Calculated properties

crystal & symmetry & case & experiment & method & computed smallest direct gap [eV] \\
\hline
orthorhombic PbAs2S4 & Pnma & [001] axis strained by -2.25%, remaining dimensions unchanged & - & HSE06@PBE & 1.523 \\
hexagonal LaYCl6 & P-6 & under biaxial strain of +1% in the (0001) plane & - & DFT-PBEsol & 3.974 \\
B-tantalum(V) oxide & - & - & Ta2O5 (Amm2): band gap = 4.0 eV (powder, diffuse reflectance) & DFT-HSE06 & 4.703 \\
In2GaAlO6 & R3 & on the lattice of Sc2GaAlO6 & - & DFT-PBEsol & 2.657 \\